With HISS+SOC, we obtain for Cu2CaSe2 [P-3m1, no. 164] a calculated smallest direct gap of 2.271 eV and a mh* (harmonic average over directions) of 0.355 m0.
Calculations on ordered In0.75Al0.25P0.25As0.75 [R3m, no. 160] with LDA yield a calculated smallest direct gap of 0.180 eV.
Calculations on PbZrBa2O6 [Fm-3m, no. 225] (ε_[111] = +1%, uniaxial) with PBEsol0 yield a calculated smallest direct gap of 4.538 eV.
With sX-LDA, we obtain for In2Zn2O5 [R3m, no. 160] a calculated smallest direct gap of 2.450 eV.
Calculations on In3Al3P5As [P3m1] with LAK yield a calculated smallest direct gap of 1.659 eV.
Calculations on ordered Mg0.5Zn0.5SnAs2 [I-4, no. 82] with LAK yield a calculated smallest direct gap of 0.975 eV.
With r²SCAN, we obtain for In2GaAlAs3P [Cm] a calculated smallest direct gap of 0.939 eV.
With TPSSh, we obtain for GeInSbSe [P3m1, no. 156] a calculated smallest direct gap of 0.758 eV.
With r²SCAN, we obtain for In4PAs2Sb [I-4] a calculated smallest direct gap of 0.172 eV.
Experiment gives unstrained Al2CdS4 (I-4) a band gap of 3.82 eV (single crystal, 295 K, transmittance and reflectance). Calculations on Al2CdS4 [I-4, no. 82] (with the lattice vectors of CdAl2Se4) with r²SCAN yield a calculated smallest direct gap of 2.889 eV.
With GLLB-SC, we obtain for gamma-Ge3N4 [Fd-3m] (+2% uniaxial strain along [001], other dimensions held) a calculated smallest direct gap of 3.383 eV.
Calculations on ordered Sr0.5Ca0.5O [P4/mmm, no. 123] (at 8 GPa) with LDA yield a calculated smallest direct gap of 3.154 eV.